At the SevenNet-0 (machine-learned potential) level, Y₃Co₂Pd (space group P4/mmm, #123) shows an average volume per atom of 19.6 Å^3/atom. At the r2SCAN level, Ga₂AlInAs₃Sb (space group Cm, #8) shows an average volume per atom of 25.6 Å^3/atom. At the r2SCAN level, AgLiHgSiSe₄ (space group I4̄, #82) shows an average volume per atom of 24.9 Å^3/atom. At the r2SCAN level, AgCu₂SbTe₄ (space group I4̄2m, #121) (biaxially strained by -0.75% in the (110) plane) shows an average volume per atom of 29.3 Å^3/atom. According to PBEsol, CuBOSe (space group Cc) has an average volume per atom of 12.7 Å^3/atom. According to r2SCAN, indium antimonide-I (ε_[001] = +1.2%, uniaxial) has an average volume per atom of 35.4 Å^3/atom. Experiment gives unstrained InSb (F-43m) a volume of 33.98 Å³/atom (diffraction). At the PBEsol level, BaFeRhP2 (space group I-4m2) (+0.5% uniaxial strain along [001]) shows an average volume per atom of 18.4 Å^3/atom. At the Tersoff (force field) level, bct silicon (space group I4/mmm, #139) shows an average volume per atom of 21.3 Å^3/atom. Experiment gives Si (Fd-3m) a volume of 20.02 Å³/atom (298 K, diffraction). According to PBEsol, Cu3Ge (space group Pm-3m) has an average volume per atom of 12.2 Å^3/atom. According to HSE06, TaOs₃ (space group Pm3̄m, #221) has an average volume per atom of 14.7 Å^3/atom. According to r2SCAN, Ti₃O (space group R3̄c, #167) has an average volume per atom of 13.6 Å^3/atom. When Ti3O (P-31c) is measured, the volume is 13.72 Å³/atom (diffraction). According to PET-OMAD-S (machine-learned potential), MoNi₅ (space group Cmmm, #65) (pressure: 4 GPa) has an average volume per atom of 10.9 Å^3/atom.